First-principles data

## gold [Fm-3m]
PBEsol results
average volume per atom: 17.0 A^3/atom
observed: volume = 16.96 Å³/atom (diffraction)

## Tl3TaS4 [I-43m]
r2SCAN results
average volume per atom: 29.1 A^3/atom
observed: volume = 28.20 Å³/atom (diffraction)

## CNZr4 [Imma]
PBEsol results
average volume per atom: 16.4 A^3/atom

## CuMnS4Zr [Imma]
r2SCAN results
average volume per atom: 19.2 A^3/atom

## CoNb3Se8 [P-6m2]
r2SCAN+rVV10 results
average volume per atom: 21.2 A^3/atom

## Li4Pd3Ga [R3m]
r2SCAN results
average volume per atom: 13.5 A^3/atom

## Ba2GaPd [R3m]
optB86b-vdW results
average volume per atom: 36.8 A^3/atom

## CY3 [Immm]
r2SCAN+rVV10 results
average volume per atom: 25.8 A^3/atom

## Al15As16InS48 [Cm]
optB86b-vdW results
average volume per atom: 21.6 A^3/atom

## AsCoHf [Pnma]
r2SCAN results
average volume per atom: 14.6 A^3/atom

## Cu4InSn [F-43m], without spin polarization
r2SCAN results
average volume per atom: 15.0 A^3/atom

## InIrLi2 [F-43m]
PBEsol results
average volume per atom: 15.1 A^3/atom
observed: InIrLi2 (Fm-3m): volume = 17.01 Å³/atom (diffraction)

## Ti2WRh9 [R3m]
r2SCAN results
average volume per atom: 14.0 A^3/atom

## Ba7SrTi8O24 [I4mm]
r2SCAN+rVV10 results
average volume per atom: 12.7 A^3/atom

## B32C16FeLa16Pd31 [I-42m]
r2SCAN results
average volume per atom: 13.4 A^3/atom

## Ca3AsN [Pnma]
r2SCANh results
average volume per atom: 21.3 A^3/atom
observed: volume = 21.54 Å³/atom (diffraction)